{"compound": "orthorhombic perovskite CaTiO3", "system": "Zn_{Ca} defect, 1/8 substitution", "method": "HSE06 hybrid DFT", "theoretical largest gap near E_F [eV]": 4.199, "theoretical ε(lowest unoccupied) − ε(highest occupied) [eV]": 4.199, "measured": "undoped CaTiO3 (perovskite, Pnma): band gap 3.5 eV (approximate)"}
{"compound": "Rb2LiFeF6", "space_group": "Fm-3m", "method": "HSE06 hybrid DFT", "theoretical largest gap near E_F [eV]": 5.017, "theoretical ε(lowest unoccupied) − ε(highest occupied) [eV]": 5.017, "largest local magnetic moment (spin contribution) [μB]": 4.335}
{"compound": "Cr2TiO4", "space_group": "Fddd", "method": "HISS", "theoretical largest gap near E_F [eV]": 4.032, "theoretical ε(lowest unoccupied) − ε(highest occupied) [eV]": 4.032, "largest local magnetic moment (spin contribution) [μB]": 3.214}
{"compound": "ordered In0.25Al0.75As0.25Sb0.75", "space_group": "Pm", "method": "DD-r2SCANH", "theoretical largest gap near E_F [eV]": 0.979, "theoretical ε(lowest unoccupied) − ε(highest occupied) [eV]": 0.979}
{"compound": "Pb7SnS6Se2", "space_group": "P2/m", "system": "As_{S} defect (next to 4 Pb and 2 Sn), 1/12 substitution", "method": "HSE06 hybrid DFT", "theoretical largest gap near E_F [eV]": 0.324, "theoretical ε(lowest unoccupied) − ε(highest occupied) [eV]": 0.000}
{"compound": "BaSr2S3", "space_group": "P-3m1", "method": "DD-r2SCANH", "theoretical largest gap near E_F [eV]": 4.042, "theoretical ε(lowest unoccupied) − ε(highest occupied) [eV]": 4.042}
{"compound": "wurtzite-stannite Cu2MnGeS4", "system": "Ge_{Mn}^{×} defect, 32-atom simulation cell", "method": "r2SCAN+rVV10", "theoretical largest gap near E_F [eV]": 0.886, "theoretical ε(lowest unoccupied) − ε(highest occupied) [eV]": 0.886, "measured": "undoped Cu2MnGeS4 (Pmn21): band gap 1.9 eV"}
{"compound": "TiSi2C3", "space_group": "P3m1", "system": "neutral Si-on-C antisite (next to 1 Si and 3 Ti), 54-atom cell", "method": "r2SCAN meta-GGA", "theoretical largest gap near E_F [eV]": 1.064, "theoretical ε(lowest unoccupied) − ε(highest occupied) [eV]": 1.064}
{"compound": "Ac2CoSnO6", "space_group": "C2/m", "system": "Al_{Co} defect, 1/4 substitution", "method": "HSE06 hybrid DFT", "remark": "not the ground state; doubtful: the cell isn't fully relaxed", "theoretical largest gap near E_F [eV]": 1.290, "theoretical ε(lowest unoccupied) − ε(highest occupied) [eV]": 1.290, "total magnetization of the cell [μB]": 8, "largest local magnetic moment (spin contribution) [μB]": 2.689}
{"compound": "LaTaN2O", "space_group": "Pmc21", "method": "DD-PBE0", "theoretical largest gap near E_F [eV]": 2.022, "theoretical ε(lowest unoccupied) − ε(highest occupied) [eV]": 2.022, "measured": "LaTaN2O (monoclinic perovskite, C2/m): band gap 1.95 eV (powder, UV-vis diffuse reflectance)"}
{"compound": "CuInSi2O6", "space_group": "R3", "system": "B_{Si} defect (site 1 of 2), 1/8 substitution", "method": "r2SCAN meta-GGA", "theoretical largest gap near E_F [eV]": 1.310, "theoretical ε(lowest unoccupied) − ε(highest occupied) [eV]": 0.000}
{"compound": "Lu2ScAlO6", "space_group": "R3", "method": "mBEEF", "theoretical largest gap near E_F [eV]": 5.020, "theoretical ε(lowest unoccupied) − ε(highest occupied) [eV]": 5.020}
{"compound": "RbZn2BO3Cl2", "space_group": "R32", "method": "SCAN+rVV10", "theoretical largest gap near E_F [eV]": 4.167, "theoretical ε(lowest unoccupied) − ε(highest occupied) [eV]": 4.167, "measured": "optical gap 6.26 eV (UV absorption)"}
{"compound": "RbMnI3", "space_group": "P-1", "system": "Te_{I} defect (4-fold site), 1/18 substitution", "method": "r2SCAN meta-GGA", "theoretical largest gap near E_F [eV]": 1.772, "theoretical ε(lowest unoccupied) − ε(highest occupied) [eV]": 0.844}
{"compound": "AgAlSe2", "space_group": "R-3m", "system": "Se_{Al}^{×} defect, 28-atom simulation cell", "method": "r2SCAN meta-GGA", "theoretical largest gap near E_F [eV]": 0.981, "theoretical ε(lowest unoccupied) − ε(highest occupied) [eV]": 0.000, "measured": "undoped AgAlSe2 (I-42d): band gap 2.5 eV"}
{"compound": "TiSnS2Se2", "space_group": "P-3m1", "system": "V_{Ti}^{×} defect, 54-atom simulation cell", "method": "HSE06+D3(BJ)", "theoretical largest gap near E_F [eV]": 0.846, "theoretical ε(lowest unoccupied) − ε(highest occupied) [eV]": 0.000}